* LiCuPO4 (P-1): PBEsol+D3 (remark: doubtful: the moment doesn't fit the electron count, so bands are partly filled on this k-mesh) largest atomic spin magnetic moment 0.574 μB
* Sr3CdIrO6 (R-3c), Ga substituting for Ir, 1 in 4: LDA largest atomic spin magnetic moment 0.516 μB
* H2FeSO5 (C2/c): LDA largest atomic spin magnetic moment 3.553 μB
* Ge2RhVTe6, two-dimensional crystal: PBE largest atomic spin magnetic moment 1.924 μB
* LaCrO3 (Pnma): PBEsol+U (remark: not the ground state) largest atomic spin magnetic moment 2.819 μB [observed: ordered moment = 2.8 μB (powder, for Cr, neutron diffraction)]
* rock-salt PbSe (Fm-3m), neutral Pb vacancy, 32-atom cell: PBE0 largest atomic spin magnetic moment 0.091 μB
* MnCo2ZnF8 (Pm): PBE largest atomic spin magnetic moment 4.478 μB, alloy formation enthalpy from the P2/m parent compounds Co3ZnF8 and Mn3ZnF8 2.443 meV atom⁻¹
* In2CS (P3m1), Ti_In (4-fold site), 1 in every 18, with +1% equibiaxial strain parallel to (0001) in the ordered crystal's frame: WC largest atomic spin magnetic moment 0.727 μB
* ilmenite NiTiO3 (R-3): WC (remark: not the ground state) largest atomic spin magnetic moment 1.526 μB [observed: ordered moment = 2.25 μB (powder, for Ni, neutron diffraction)]
* SnGeSi2O8 (Cmmm), Bi_Ge, 1 of 4 replaced: PW91 largest atomic spin magnetic moment 0.185 μB
* H2MnO2 (C2/m): rSCAN largest atomic spin magnetic moment 4.555 μB [observed: H2MnO2 (P-3m1): ordered moment = 4.95 μB (for Mn, at a low temperature)]
* BaSrNiWO6 (F-43m): PBEsol+U largest atomic spin magnetic moment 1.721 μB
* rhombohedral CrBr3, two-dimensional crystal, 1-layer: LDA largest atomic spin magnetic moment 3.170 μB
* LiCu2F5 (001) (Cmcm), 4.9 Å thick film: r2SCAN largest atomic spin magnetic moment 0.738 μB
* Rb2ZnNiCl6 (P-3): r2SCAN largest atomic spin magnetic moment 1.577 μB
* barium monoferrite (BaFe2S4): PBE largest atomic spin magnetic moment 2.595 μB